Task: estimate the HSE06 result for HfSnO4 [Cmmm] (-0.5% biaxial strain in the (001) plane).
Answer: computed smallest direct gap 4.163 eV

Task: estimate the r²SCAN result for Au3SbSeTe3 [R3m].
Answer: D_calc 9.011 g/cc, average nearest-neighbor distance 2.641 Å, unit-cell parameter a 8.429 Å, c-axis lattice parameter 10.55 Å and average of the 10 shortest interatomic distances from the Sb site 3.073 Å

Q: What does r2SCAN-L give for Yb2AgRu3Si4 [C222]?
A: The density of electronic states g(E) within roughly 0.4 eV on either side of the Fermi level is 0.513 states/eV per atom and the excess enthalpy over a mechanical mixture of I4/mmm YbRu2Si2 and I4/mmm YbAg2Si2 is 34.64 meV per atom.

Q: What does RS-DDH give for Zn4SSe3 [P3m1] (-1.5% biaxial strain in the (0001) plane, other dimensions held)?
A: The computed smallest direct gap is 2.732 eV.

Task: estimate the HSE06 result for CaMgIn2 [Fm-3m].
Answer: ΔHf -0.3 eV atom⁻¹

Q: What does PBEsol give for Al2P [C2/m]?
A: The computed E_gap is 0.0 eV.

Task: estimate the PBEsol result for Ru4CuAl5 [P4/mmm].
Answer: volume per atom 13 Å³ per atom

Q: What does r²SCAN give for RbMgSbBr6 [P312] (remark: doubtful: two programs disagree under PBEsol)?
A: The electron effective mass is 1.13 m_0.

Q: What does MACE-MPA-0 (machine-learned potential) give for BaSrYAsO6 [F-43m]?
A: The ΔHf is -2.7 eV atom⁻¹.

Task: estimate the LDA result for Y2AgSn [Fm-3m].
Answer: ΔHf -0.6 eV atom⁻¹

Task: estimate the r²SCAN result for Ta2CrIr [P4/mmm] (-3.6% biaxial strain in the (001) plane).
Answer: lowest zone-center optical phonon frequency (negative if imaginary) 109.1 1/cm

Task: estimate the vdW-DF3-opt2 result for BaMg [Pmma].
Answer: volume per atom 40 Å³ per atom

Q: What does PET-MAD-S 1.6+D3(BJ) (machine-learned potential) give for RbTaF6 [Fm-3m]?
A: The Hill-averaged shear modulus GH is 9.58 GPa, the isotropic Young's modulus in the Voigt–Reuss–Hill (VRH) scheme is 23.88 GPa, the elastic constant C11 is 48.20 GPa, the elastic constant C12 is -0.54 GPa, the elastic constant C44 is 4.52 GPa and the Voigt-Reuss-Hill Poisson ratio ν_VRH is 0.246.

Q: What does HSE12s give for white tin (Sn) (-1.2% uniaxial strain along [100])?
A: The lowest zone-center optical phonon frequency (negative if imaginary) is 49.25 1/cm.

Q: What does EAM (force field) give for ZrPtNi4 [F-43m] (at 5 GPa) (remark: without LO-TO splitting)?
A: The highest-frequency Γ mode without LO–TO splitting is 432 1/cm.

Task: estimate the rVV10 result for BaO4 [P2/m].
Answer: ΔHf -1.2 eV atom⁻¹

Task: estimate the r²SCAN result for SrAuLiSi2 [I-4m2].
Answer: room-temperature resistivity 17 μΩ-cm

Q: What does HSE06 give for 4H-ZnS (at 2.5 GPa) (remark: doubtful: the cell may not be fully relaxed)?
A: The volume per atom is 19 Å³ per atom.
Experimentally, ZnS (4-layer polytype, P63mc) at ambient pressure has a volume of 19.81 Å³/atom (diffraction).

Q: What does PBEsol0 give for Bi3SbS3Te3 [Pm]?
A: The computed E_gap is 1.3 eV.

Q: What does r2SCAN+SOC give for TaTiW6 [Cmmm]?
A: The ΔHf is -0.1 eV atom⁻¹.

Task: estimate the r²SCAN result for Ga6ScAlO12 [R-3].
Answer: static dielectric constant κ 21

Task: estimate the PBEsol result for CaC2N2Se2 [C2/c] (+2.4% uniaxial strain along [010]).
Answer: volume per atom 18 Å³ per atom

Task: estimate the HISS result for NaLiSe2 [P-6m2] (remark: without LO-TO splitting).
Answer: highest-frequency Γ mode without LO–TO splitting 288 1/cm

Q: What does r2SCAN+D3(BJ) give for Sn3GeS2Se6 [P3m1] (+0.8% biaxial strain in the (0001) plane)?
A: The lowest zone-center optical phonon frequency (negative if imaginary) is 15.99 1/cm.